Calculated properties

We ran DFT (PBE) on NiPtTe2 in P-3m1 and found that its atomic volume is 20.4 A^3/atom. When a nanosheet of Sn3SSe5 in P31m (2-layer) is calculated with r²SCAN+D3(BJ) (remark: doubtful), the ionization potential is 6.45 eV. When a ZnHgTe2(11-20) slab in R3m (thickness t = 6.7 Å) is calculated with DFT (PBEsol), the ionization potential is 5.08 eV. We ran DFT (PBE) on SnSi4GeC4 in Cm and found that its density is 4.378 g/cc, its mean nearest-neighbour distance is 1.977 Å, its cell length a is 17.54 Å, its cell length b is 3.271 Å, its cell length c is 4.827 Å and its conventional unit-cell parameter β is 105.4 °. When a NiRu2Si6(100) slab in Immm (thickness t = 5.8 Å) is calculated with r2SCAN meta-GGA, the surface formation energy is 1.42 J/m². When a Cu2NiPt(110) slab in Pmm2 (thickness t = 6.3 Å) is calculated with DFT (PBE) (remark: doubtful: it includes the strain energy of another functional's geometry), the surface formation energy is 1.76 J/m². We ran HSE06@PBE on HfPbSi4N8 in R3m and found that its calculated Eg is 1.33 eV. We ran PBE+D3(BJ) on ReMoS2Te2 in Cm and found that its heat of formation is -0.37 eV/atom. When a HgZnSeTe(11-20) slab in R3m (thickness t = 8.6 Å) is calculated with optB86b-vdW, the calculated Eg is 1.05 eV. We ran MACE-MPA-0 (machine-learned potential) on the neutral point defect Hf(Ge) (site 1 of 2) in SnHfGe2O8 in C2 (24-site supercell, all Δμ = 0 relative to the elemental phases) and found that its E_form is -5.26 eV. We ran r2SCAN meta-GGA on the neutral point defect Al(In) in In3AlP4 in P-43m (simulation box of 32 atoms) and found that its calculated maximum gap around the Fermi energy is 1.716 eV and its calculated occupied-unoccupied gap is 1.716 eV. Experimentally, In3AlP4 (alloy, P63mc) has a band gap of 2.05 eV (nanostructure, 300 K, cathodoluminescence). We ran DFT (PBE) on an InKS2(110) slab in I-42d (thickness t = 7.6 Å) and found that its ionization potential is 5.01 eV. When Al4As3Sb in Cm is calculated with r2SCAN meta-GGA, the calculated smallest direct gap is 1.465 eV. We ran HSE06@PBE on a Zn3MgS4(11-20) slab in P3m1 (thickness t = 9.6 Å) and found that its electron affinity χ is 3.03 eV. When CuAl2 in C2/m is calculated with EAM (force field), the atomic volume is 13.5 A^3/atom. As measured, CuAl2 (I4/mcm) has a volume of 14.96 Å³/atom (diffraction). When a nanosheet of α-SnSe (2-layer) is calculated with HSE06@PBE, the calculated smallest direct gap is 1.488 eV. Experiment gives bulk SnSe (Pnma) a smallest direct gap of 1.3 eV. We ran SCAN on Hf2SrBaO6 in P4/mmm and found that its electron band mass is 0.48 m0. When ZnAgMg2 in Fm-3m is calculated with PBE+D3(BJ), the density of electronic states g(E) within roughly 0.2 eV on either side of the Fermi level is 0.285 states/eV per atom and the average Fermi velocity is 12.44 10⁵ m/s. We ran DFT (PBEsol) on GaAlP2 in P3m1 and found that its electron band mass is 0.27 m0. When Ca3GeS in Pm-3m is calculated with DFT (PBE) (remark: doubtful: differences from other cells or methods may come from unequal k-meshes, smearings or other settings), the longitudinal sound velocity vl (polycrystalline) is 5.364 km s⁻¹, the polycrystalline shear wave velocity is 3.231 km s⁻¹ and the elastic-constant Debye temperature TD is 346.1 K. When a film with its surfaces parallel to the (100) planes of Ta3B2 (~9 Å thick) is calculated with DFT-LDA, the E_vac − EF is 4.06 eV. When an AlGa2As3(100) slab in Imm2 (thickness t = 10.0 Å) is calculated with r²SCAN+D3(BJ)-ATM, the surface formation energy is 0.89 J/m². We ran HSE06 hybrid DFT on the (001) surface of CrGeTe2 in Pnnm (8.1 Å film) and found that its calculated Eg is 0.00 eV. When a WC-type NbN(11-20) slab in P-6m2 (thickness t = 5.9 Å) is calculated with DFT (PBEsol), the E_vac − EF is 4.09 eV. In the lab, NbN (phase not stated) shows a work function of 3.92 eV.